Calculated properties

Calculations on Zr2InC MAX phase (P63/mmc) with HSE06+D3 yield an isotropic shear modulus of 103 GPa, a Young's modulus of a randomly oriented polycrystal of 250 GPa, a Poisson's ratio (polycrystalline average) of 0.209, an elastic modulus C11 of 298 GPa, an elastic modulus C12 of 71.9 GPa and an elastic modulus C13 of 70.4 GPa.
With HSE06+D3, we obtain for P2 S8 Zn3 (P-4n2, no. 118) a volume of 20.5 A^3/atom. In the lab, it shows a volume of 21.31 Å³/atom (diffraction).
Calculations on Ni3Sn-type LaAl3 (P6_3/mmc, no. 194) with PET-OMat (a learned potential that was trained on PBE), at its own relaxed structure and not DFT's yield a heat of formation of -0.45 eV per atom. When LaAl3 (P63/mmc) is measured, the formation enthalpy is -176 kJ/mol (powder, direct calorimetry).
Calculations on Ba1 O11 V6 (P6_3/mmc, no. 194) with LDA yield a heat of formation of -2.77 eV per atom.
Calculations on AlB2-type MnB2 (P6/mmm) with PBE yield a volume of 7.7 A^3/atom. In the lab, it shows a volume of 7.92 Å³/atom (diffraction).
With revPBE, we obtain for jalpaite Ag3CuS2 a heat of formation of -0.04 eV per atom.
With revTPSS, we obtain for 1T-VCl2 (remark: it relaxed far from the starting structure) a spin magnetic moment μS on the vanadium atom of 2.32 μB.
Calculations on L12 ScAl3 (Pm-3m, no. 221) with r2SCAN+rVV10 yield an elastic modulus C33 of 200 GPa, an elastic modulus C44 of 82.7 GPa and an elastic modulus C66 of 82.7 GPa.
With HSE06+D3, we obtain for scheelite HfGeO4 an isotropic shear modulus of 110 GPa, a Young's modulus of a randomly oriented polycrystal of 287 GPa, a Poisson's ratio (polycrystalline average) of 0.308, an elastic modulus C11 of 460 GPa, an elastic modulus C12 of 188 GPa and an elastic modulus C13 of 149 GPa.
With G0W0 and the Wannier-Mott model, for the lowest exciton, which may be dark or indirect, we obtain for matlockite-type BiOI (on the r2SCAN+rVV10 structure) (remark: estimated for the indirect exciton, with the direct one at 2.96 eV, and with the binding by the Wannier–Mott model) a calculated optical gap of 2.69 eV. Measurements on it find a band gap of 1.77 eV.
Calculations on Cd1 I6 Tl4 (P4/mnc, no. 128) with revPBE+D3 yield a volume of 36.6 A^3/atom. Experiment gives it a volume of 37.19 Å³/atom (293 K, diffraction).
Calculations on defect chalcopyrite HgGa2S4 with RPBE yield a calculated Eg^dir of 1.52 eV. As measured, HgGa2S4 (I-4) has a smallest direct gap of 2.84 eV.